First-principles data

Ta2VN3 [#174]
functional: PET-OMAD-S (machine-learned potential)
remark: without LO-TO splitting
highest Γ-point phonon frequency: 702 cm^-1

Co3PtNiSi5 [P4mm]
functional: DFT-r2SCAN
average DOS within approximately ±0.2 eV of the Fermi level: 0.285 states/eV per atom
near-EF spin polarization: -20.00 %
largest single-site spin moment (m_max): 0.960 μ_B

Ti6SeS5 [#187], biaxially strained by +1.5% in the (0001) plane
functional: PET-OMat-S (machine-learned potential)
E_strain: 3.488 meV atom⁻¹
direction-averaged in-plane stress σip (positive for tension): 2.381 GPa

SbAlPAs [#25]
functional: PW91
average DOS within approximately ±0.2 eV of the Fermi level: 0.252 states/eV per atom

Sr2ZrVO6 [P4/mmm], +3% biaxial strain in the (001) plane
functional: DFT-PBE
electronic density of states at the Fermi level N(EF): 0.271 states/eV per atom
near-EF spin polarization: 100 %
largest single-site spin moment (m_max): 0.795 μ_B
E_strain: 22.88 meV atom⁻¹
direction-averaged in-plane stress σip (positive for tension): 8.880 GPa

Sn2SSe [#123]
functional: DFT-PBEsol
lowest zone-centre optic mode frequency (negative when imaginary): -43.08 cm^-1

WCu5 [#182], +3.6% shear deformation between [1-100] and [11-20]
functional: DFT-PBEsol
⟨dNN⟩: 2.519 angstrom
shortest bond length from Cu to its first coordination sphere: 2.506 angstrom
longest center-to-vertex distance in the Cu coordination polyhedron: 2.645 angstrom

LiBiO3 [#167], constrained to the LiNbO3 lattice
functional: DFT-PBEsol
lowest zone-centre optic mode frequency (negative when imaginary): -260.2 cm^-1

NbReS2Se2 [#187]
functional: rev-vdW-DF2
unit-cell parameter a: 3.348 angstrom
unit cell dimension c: 12.26 angstrom
mass per unit volume: 6.992 g/cm3
⟨dNN⟩: 2.501 angstrom

Mg3Hf2O7 [Cmc21], +4.5% biaxial strain in the (001) plane
functional: DFT-r2SCAN
E_strain: 36.50 meV atom⁻¹
direction-averaged in-plane stress σip (positive for tension): 9.876 GPa

wurtzite CdS, uniaxial strain ∥ [11-20]: +3%
functional: MACE-MPA-0+D3(BJ) (machine-learned potential)
average volume per atom: 25.4 Å3/atom
experiment: unstrained CdS (P63mc): volume = 25.12 Å³/atom (diffraction)

TaCr3VN5 [Cm], +1.2% uniaxial strain along [010]
functional: DFT-PBEsol
average volume per atom: 8.6 Å3/atom